Crystal & Symmetry & System & measured & Theory & Remark & Result \\
\hline
SrCaIrAuIn4 & P1, triclinic & +2% biaxial strain in the (001) plane & - & vdW-DF-C09 & - & average DOS within approximately ±0.4 eV of the Fermi level 0.483 states/eV per atom \\
MgHg4Zn3S8 & P3m1, trigonal & - & - & PET-MAD-S 1.6 (machine-learned potential) & - & cell volume per atom 23.1 Å3/atom \\
Rh5Al3 & Cmmm & +1% biaxial strain in the (010) plane & - & r2SCAN meta-GGA & - & theoretical band gap 0.00 eV \\
rock-salt SnSe & Fm-3m, cubic & - & - & DFT (PBEsol) & - & total energy with respect to the I4/mmm structure -56.35 meV atom⁻¹ \\
BaPbScTiO6 & F-43m & - & - & DFT (PBEsol) & - & lowest optical-branch frequency at the BZ center (negative for an imaginary mode) -95.54 cm-1 \\
BNH5Br & Cmc21 & - & - & DFT-LDA & - & electron band mass 1.00 mₑ \\
PbTiSe3 & Amm2, orthorhombic & - & - & r2SCAN meta-GGA & - & ΔEf -0.84 eV per atom \\
Zn2V2Se3S3 & Pm & - & - & DFT-LDA & - & average DOS within approximately ±0.2 eV of the Fermi level 0.525 states/eV per atom; spin polarisation near the Fermi level 78.20 %; maximum local spin moment 1.147 μ_B \\
θ-Al2O3 & C2/m & +2.4% uniaxial strain along [100] & unstrained Al2O3 (C2/m): volume = 9.37 Å³/atom (diffraction) & MACE-MPA-0 (machine-learned potential) & - & cell volume per atom 9.8 Å3/atom \\
C9H11NO3 & P1 & - & volume = 9.32 Å³/atom (173 K, diffraction) & HSE06+D3(BJ) & - & cell volume per atom 9.2 Å3/atom \\
Nb3Ru6AlNi2 & Immm, orthorhombic & - & - & r2SCAN meta-GGA & - & theoretical density 10.08 g/cm3; average nearest-neighbour interatomic distance 2.611 Å; lattice constant a 4.294 Å; lattice parameter b 6.114 Å; unit cell dimension c 12.92 Å; mean distance d_avg of the 8 nearest atoms from the Ni site 2.658 Å \\
LiRuNiGa & F-43m & - & - & PET-OMat-S (machine-learned potential) & - & ΔEf -0.15 eV per atom \\
SrCaO2 & P-3m1, trigonal & - & - & rigid-ion Morse (force field) & without LO-TO splitting & top zone-centre optical mode 595 cm-1 \\
Ti3MoN4 & R-3m, rhombohedral & +2% biaxial strain in the (0001) plane & - & GFN1-xTB (tight binding) & - & cell volume per atom 9.9 Å3/atom \\
Nb5Ir & C2/m, monoclinic & - & - & PET-MAD-S 1.6 (machine-learned potential) & - & K0 147 GPa \\
Mo3VS8 & Cmcm & - & - & DFT (PBEsol) & - & average DOS within approximately ±0.4 eV of the Fermi level 0.347 states/eV per atom \\
Hf2TaCo9 & R-3m, rhombohedral & - & - & rMS-RPBEl & - & average DOS within approximately ±0.4 eV of the Fermi level 1.321 states/eV per atom \\
Ta4Mo3 & I4/mmm, tetragonal & +1% uniaxial strain along [100] & - & revTPSS & - & average DOS within approximately ±0.2 eV of the Fermi level 0.819 states/eV per atom; strain energy per atom 0.994 meV atom⁻¹; longitudinal stress in uniaxial tension (+) or compression (−) 2.265 GPa \\
Ca2NiO3F & P4/nmm, tetragonal & - & - & r2SCAN+rVV10 & - & average DOS within approximately ±0.4 eV of the Fermi level 0.165 states/eV per atom; spin polarisation near the Fermi level 65.12 %; maximum local spin moment 0.831 μ_B \\
TaW2CN2 & P3m1, trigonal & - & - & PET-OMat-S (machine-learned potential) & - & polycrystalline shear modulus in the Voigt-Reuss-Hill approximation 194.2 GPa; polycrystalline Young's modulus (Hill) 491.9 GPa; C11 629.7 GPa; C12 208.0 GPa; C13 196.4 GPa; C33 698.2 GPa \\
Ta2O5 & C2/m & -1.5% biaxial strain in the (010) plane & - & LAK & - & hole eff. mass (directional harmonic avg.) 1.317 mₑ \\
C26H10N4Se4 & P-1, triclinic & - & - & rVV10 & - & ΔEf 0.15 eV per atom \\
Y2PdAu3Ga4 & P-4m2 & - & - & HSE12s & - & theoretical band gap 0.00 eV \\
TeP2O6F2 & P-3, trigonal & - & - & optPBE-vdW & - & cell volume per atom 14.6 Å3/atom \\